Computed values

At the r²SCAN level, Ta2W2Re (space group I4/mmm) shows a V/N of 16 A^3/atom.
According to r²SCAN, Ni<sub>3</sub>CoSi<sub>8</sub> (space group #123) has a V/N of 13 A^3/atom.
According to r2SCAN+rVV10, Cd3InNS3 (space group Pmn21) has a V/N of 22 A^3/atom.
According to r²SCAN, Ga<sub>8</sub>As<sub>7</sub>N (space group #216) has a V/N of 21 A^3/atom.
According to r²SCAN, BeBa<sub>2</sub>Si<sub>2</sub>O<sub>7</sub> (space group #113) has a V/N of 14 A^3/atom.
At the r²SCAN level, WTi (space group #221) shows a V/N of 16 A^3/atom.
According to r²SCAN, GaCu<sub>4</sub>Y (space group #65) has a V/N of 15 A^3/atom.
According to r²SCAN, Hf3P (space group Cmcm) has a V/N of 19 A^3/atom.
At the r²SCAN level, YCuGa3 (space group I4mm) shows a V/N of 18 A^3/atom.
At the r²SCAN level, TaReOsAl (space group F-43m) shows a V/N of 15 A^3/atom.
At the r²SCAN level, Ba<sub>3</sub>TiO<sub>6</sub> (space group #161) shows a V/N of 17 A^3/atom.
At the r²SCAN level, CoV<sub>3</sub>B<sub>4</sub> (space group #25) shows a V/N of 9 A^3/atom.
According to r²SCAN, Ta<sub>5</sub>Ti<sub>3</sub>C<sub>4</sub> (space group #160) has a V/N of 14 A^3/atom.
At the r2SCAN+rVV10 level, WTe<sub>3</sub>O<sub>12</sub> (space group #167) shows a V/N of 12 A^3/atom.
According to r2SCAN+rVV10, TeO3 (space group Pnnm) has a V/N of 12 A^3/atom. In experiments on TeO3 (R-3c), the volume is 11.35 Å³/atom (diffraction).
According to r²SCAN, Ta<sub>4</sub>CuNa<sub>3</sub>O<sub>12</sub> (space group #137) has a V/N of 11 A^3/atom.
According to r²SCAN, ThBaN<sub>2</sub> (space group #194) has a V/N of 20 A^3/atom.
According to r²SCAN, Sc<sub>2</sub>NbWC<sub>3</sub>H (space group #166) has a V/N of 11 A^3/atom.
According to r²SCAN, WC (space group #109) has a V/N of 10 A^3/atom. In experiments on WC (P-6m2), the volume is 10.32 Å³/atom (diffraction).
According to r²SCAN, MnNdAsO (space group #129) has a V/N of 18 A^3/atom.
At the r²SCAN level, Re<sub>2</sub>Bi<sub>2</sub>O<sub>9</sub> (space group #139) shows a V/N of 13 A^3/atom.
At the r²SCAN level, Ca<sub>4</sub>Ge<sub>3</sub>Si (space group #6) shows a V/N of 24 A^3/atom.
According to r²SCAN, InAuNb<sub>6</sub> (space group #123) has a V/N of 18 A^3/atom.
According to r²SCAN, AlHf (space group #166) has a V/N of 18 A^3/atom.
According to r²SCAN, pyrochlore Tl<sub>2</sub>Ge<sub>2</sub>O<sub>7</sub> has a V/N of 11 A^3/atom.
At the r²SCAN level, Nb<sub>2</sub>N (space group #164) (spin-restricted) shows a V/N of 14 A^3/atom.
At the PBEsol level, Mg<sub>9</sub>Cu<sub>2</sub>S<sub>10</sub> (space group #164) shows a V/N of 17 A^3/atom.
According to r²SCAN, Ga<sub>3</sub>BAs<sub>4</sub> (space group #121) has a V/N of 20 A^3/atom.
According to r²SCAN, In4GaN5 (space group P21) has a V/N of 15 A^3/atom.
According to r²SCAN, InAuTa<sub>6</sub> (space group #123) has a V/N of 18 A^3/atom.
According to r²SCAN, Mn<sub>3</sub>MgTbCa<sub>2</sub>As<sub>3</sub>O<sub>3</sub> (space group #129) has a V/N of 17 A^3/atom.
At the r²SCAN level, W<sub>3</sub>TaB<sub>2</sub> (space group #42) shows a V/N of 13 A^3/atom.